| Crystal | Space group | Theory | Bulk elastic modulus [GPa] | experimental value |
|---|---|---|---|---|
| RuZrSr2O6 | C2/m, #12 | MACE-MPA-0 (machine-learned potential) | 129 | - |
| MoW2Si6 | C222, #21 | MACE-MPA-0+D3(BJ) (machine-learned potential) | 323 | - |
| ordered Li2Zr0.5Ti0.5O3 | C2, #5 | MACE-MPA-0 (machine-learned potential) | 114 | - |
| ordered Cd0.25Mg0.25Zn0.5Se | P-42m, #111 | GGA-PBE | 51 | - |
| ordered Zr0.5Ti0.5SiGe | P2, #3 | PET-OMat-S (machine-learned potential) | 116 | - |
| CdMg3O4 | Amm2 | MACE-MPA-0 (machine-learned potential) | 90 | - |
| ScIn2Al3N6 | Cm | PET-OMat-S (machine-learned potential) | 153 | - |
| ordered CdAl1.5Ga0.5S4 | C2, #5 | SevenNet-0 (machine-learned potential) | 36 | - |
| halite (NaCl) | - | GGA-PBE | 24 | bulk modulus 26.6 GPa (4.2 K) |
| CdZnMgO3 | Cm, #8 | SevenNet-l3i5 (machine-learned potential) | 110 | - |
| Cu5PtCo | Cm, #8 | EAM (force field) | 146 | - |
| rock-salt NbC | Fm-3m, #225 | r²SCAN+SOC | 312 | bulk modulus 320 GPa (298 K, isothermal) |
| Ge3CSi6 | Cm | SevenNet-0 (machine-learned potential) | 77 | - |
| TaNbN | P3m1 | PET-OMAD-S (machine-learned potential) | 245 | - |
| AlLi2BS4 | I-4, #82 | GGA-PBE | 57 | - |
| ordered Hf0.5Ti0.5Br2.5Cl1.5 | P1, #1 | PET-MAD-S 1.6+D3(BJ) (machine-learned potential) | 13 | - |
| Co3Pd4 | C2/m | EAM (force field) | 194 | - |
| ordered HgTe0.25Se0.75 | P-43m, #215 | PET-MAD-S 1.6+D3(BJ) (machine-learned potential) | 46 | - |
| AuKRb2O | P4/mmm, #123 | MACE-MPA-0 (machine-learned potential) | 15 | - |
| Co2SbAsS2 | P2_1, #4 | PET-OMat-S (machine-learned potential) | 124 | - |
| Al2Mo4CN | P-3m1, #164 | MACE-MPA-0 (machine-learned potential) | 189 | - |
| ordered BeBr1.5Cl0.5 | Cm, #8 | PET-OMAD-S+D3(BJ) (machine-learned potential) | 13 | - |
| Al3InP4 | P-43m | GFN1-xTB (tight binding) | 69 | - |
| ordered Si1.5Ge0.5C | Pm, #6 | GFN1-xTB (tight binding) | 133 | - |